* GaAlO3 (Cm): PBEsol electron band mass 0.31 mₑ
* trigonal carborundum (P3m1), under an applied pressure of 0.5 GPa: GFN1-xTB (tight binding) (remark: doubtful: it relaxed to a cell whose proportions differ from the given one's by over 8%) calculated bandgap 0.00 eV; vs experiment: SiC (2H, P63mc) at ambient pressure: band gap = 3.3 eV
* orthorhombic ZnSnO2 (zinc tin oxide) (Pmm2), under an applied pressure of 2 GPa: PBE0@PBE calculated minimum direct band gap 2.741 eV
* trigonal PbGe2C (P3m1), under biaxial strain of -3% in the (0001) plane: rev-vdW-DF2 lattice parameter a 3.145 Å, c lattice constant 8.976 Å, volumetric mass density 7.870 g/cm³, mean NN distance 2.190 Å, smallest first-neighbour distance of lead 2.878 Å, distance from lead to the furthest atom in its first coordination sphere 3.145 Å
* tetragonal CsInTi2O6 (cesium indium titanium oxide) (P4/mmm): PBE cell volume per atom 12.5 Å3/atom
* alpha-silver gallate (R-3m): optB88-vdW single-crystal elastic constant C33 394.5 GPa, single-crystal elastic constant C44 13.97 GPa, Poisson's ratio (Hill) 0.355
* hexagonal ordered W0.25Mo0.75N (P63mc), under an applied pressure of 5 GPa: PBEsol cell volume per atom 9.7 Å3/atom
* trigonal platinum(IV) sulfide (P-3m1), under biaxial strain of +0.8% in the (0001) plane: r2SCAN+D3(BJ)-ATM (remark: doubtful: it relaxed to a cell whose proportions differ from the given one's by over 8%) total energy per atom referenced to zero strain 1.622 meV per atom, mean in-plane stress (negative in compression) 1.709 GPa
* rhombohedral Lu-Au-Al compound LuAu3Al7 (R-3c), +1% [11-20] uniaxial strain, lateral dimensions fixed: PET-OMat-S (machine-learned potential) total energy per atom referenced to zero strain 0.932 meV per atom, σ_uniaxial (tensile > 0) 1.652 GPa
* monoclinic silver dithionate (P21/m): MACE-MPA-0+D3(BJ) (machine-learned potential) lowest q = 0 optical phonon frequency ν_opt (minus sign if imaginary) -443.9 cm^-1
* rhombohedral Mg2TiSiO6 (R3), under biaxial strain of -0.8% in the (10-10) plane: PET-MAD-S 1.6 (machine-learned potential) cell volume per atom 9.3 Å3/atom
* monoclinic ordered In0.5Al0.5P (Cm): r2SCAN+rVV10 cell volume per atom 22.7 Å3/atom
* HfSnSiGeO8 (Imm2): WC hole effective mass (harmonic mean over directions) 1.529 mₑ
* orthorhombic Cu12Sn3Sb (copper tin antimonide) (Pmm2): PET-OMat-S (machine-learned potential) Hill shear modulus 33.91 GPa, E_Hill 91.40 GPa, Poisson's ratio (Hill) 0.348, polycrystalline longitudinal sound velocity 4.057 km/s, shear sound speed (polycrystalline) 1.961 km/s, Debye temperature derived from elastic moduli 268.5 K
* orthorhombic aluminium tantalate (Cmc21), under biaxial strain of +0.75% in the (001) plane: PBEsol total energy per atom referenced to zero strain 1.290 meV per atom, mean in-plane stress (negative in compression) 2.316 GPa
* monoclinic Co-Pt-Ni compound CoPtNi2 (P2/m): LAK calculated bandgap 0.00 eV
* hexagonal ZrSiC2 (P63mc): PBEsol volumetric mass density 4.507 g/cm³, mean NN distance 1.951 Å, lattice parameter a 3.356 Å, c lattice constant 10.83 Å, mean distance d_avg of the 4 nearest atoms from the Zr site 2.135 Å
* orthorhombic Fe-Co-Ni compound Fe2CoNi (Pmmm), uniaxially strained by -0.5% along [010]: PBEsol distance from cobalt to the furthest atom in its first coordination sphere 2.509 Å
* cubic Zr4CN3 (Pm-3m), under biaxial strain of -4.5% in the (001) plane: PBEsol cell volume per atom 11.2 Å3/atom
* cubic Al4AsN3 (P-43m): MACE-MPA-0 (machine-learned potential) lowest q = 0 optical phonon frequency ν_opt (minus sign if imaginary) 151.9 cm^-1
* monoclinic CdHgV2O7 (cadmium mercury vanadium oxide) (C2): LDA hole effective mass (harmonic mean over directions) 1.697 mₑ
* rhombohedral KNiP3O9 (R3): MACE-MPA-0 (machine-learned potential) cell volume per atom 15.2 Å3/atom; vs experiment: volume = 14.58 Å³/atom (diffraction)
* monoclinic HfPtS4 (hafnium platinum sulfide) (P2/m), under biaxial strain of -1.2% in the (100) plane: SevenNet-0+D3(BJ) (machine-learned potential) (remark: without LO-TO splitting) maximum zone-center phonon frequency (no LO-TO splitting) 343 cm^-1
* monoclinic Mn-Fe-Ni compound MnFe2Ni3 (C2/m), under biaxial strain of -1.5% in the (100) plane: PET-OMat-S (machine-learned potential) cell volume per atom 11.2 Å3/atom
* rhombohedral HgCdSeTe (R3m): MACE-MPA-0 (machine-learned potential) lowest q = 0 optical phonon frequency ν_opt (minus sign if imaginary) 29.39 cm^-1
* trigonal InGa3Te2Se2 (P3m1), under biaxial strain of -3% in the (0001) plane: PBE+D3(BJ) cell volume per atom 27.1 Å3/atom
* triclinic SnGeSi2O8 (P1), uniaxially strained by -0.8% along [001]: PET-OMat-S (machine-learned potential) total energy per atom referenced to zero strain 0.335 meV per atom, σ_uniaxial (tensile > 0) -0.745 GPa
* trigonal Cs3SbAsBr9 (P3m1), fixed Cs3SbAsI9 cell: PBE+D3(BJ) hole effective mass (harmonic mean over directions) 2.263 mₑ
* monoclinic Na2H2OSe (Pm), under an applied pressure of 4 GPa: PBE electron band mass 0.32 mₑ
* orthorhombic zirconium monosilicide (Cmmm): PBEsol formation energy -0.64 eV per atom; vs experiment: ZrSi (orthorhombic): formation enthalpy = -35.4 kcal/mol
* orthorhombic W2MoSi6 (tungsten molybdenum silicide) (Fmmm), uniaxially strained by -1.5% along [001]: PBEsol (remark: doubtful) D(E) averaged from about 0.2 eV below to about 0.2 eV above EF 0.082 states/eV per atom
* monoclinic InGaO3 (indium gallium oxide) (Cm), uniaxially strained by +1% along [001]: PBEsol lattice parameter a 12.10 Å, b lattice parameter 3.173 Å, c lattice constant 6.472 Å, volumetric mass density 6.476 g/cm³, mean NN distance 1.955 Å, smallest first-neighbour distance of gallium 1.871 Å